Computed values

Cu1 Fe1 Zr3 (Fmmm) / LDA / average DOS within approximately ±0.2 eV of the Fermi level 1.026 states/eV per atom
Mg1 Mn1 Ru2 (R-3m) / PBEsol / net magnetization 0.0 μ_B/atom
Al1 In1 S6 Si2 (P312) / rev-vdW-DF2 / electron band mass 0.22 m₀
KMnCl₃ (potassium manganese chloride) (Pm-3m), ε_biax = -2% in the (111) plane / r2SCAN+rVV10 (remark: doubtful) / electron band mass 5.17 m₀
Al1 Mn3 Te6 (Pm), at 4.5 GPa / LDA / average DOS within approximately ±0.2 eV of the Fermi level 0.576 states/eV per atom / spin polarisation of the electronic states near the Fermi level -24.45 % / highest spin moment of any atom 3.058 Bohr magnetons
PtN2O2 (R-3m) / MACE-MPA-0+D3(BJ) (machine-learned potential) (remark: doubtful: it relaxed to a cell whose proportions differ from the given one's by over 8%) / bulk elastic modulus 52 GPa
Ni2 Te1 (P6₃/mmc) / LDA (remark: doubtful: it includes the strain energy of another functional's geometry) / formation energy 0.0 eV per atom
Cu1 Mn2 Ni5 (I4/mmm) / MACE-MPA-0 (machine-learned potential) / lowest zone-centre optic mode frequency (negative when imaginary) 104.9 cm^-1
Ag1 Al5 Co2 Ni2 (P2/m), fixed Co₂Ni₂CuAl₅ cell / PBEsol (remark: doubtful) / spin polarisation of the electronic states near the Fermi level 3.88 %
Cr1 Rh9 V2 (P4/mmm) / MACE-MPA-0 (machine-learned potential) / lowest zone-centre optic mode frequency (negative when imaginary) 103.4 cm^-1
Ir1 W1 (Cmmm) / HSE06 / calculated bandgap 0.0 eV
Bi1 Ca3 O6 (R-3) / r²SCAN / cell volume per atom 15 Å^3/atom
cubic CsPbBr3 (Pm-3m), -0.5% uniaxial strain along [110] / SCAN / cell volume per atom 41 Å^3/atom [measured: unstrained CsPbBr3 (Pm-3m): volume = 40.45 Å³/atom (diffraction)]
Ag3 F7 Ge1 (R3m), uniaxial strain ∥ [11-20]: +3% / r²SCAN / electron band mass 0.47 m₀
delafossite CuInO2 (R-3m), +1.12% shear strain between [0001] and [11-20] / PBEsol / electron band mass 0.50 m₀
Ba8Te3SeH8 (C2/m) / PBEsol / average Ba-site bond length (4 nearest neighbors) 2.620 angstrom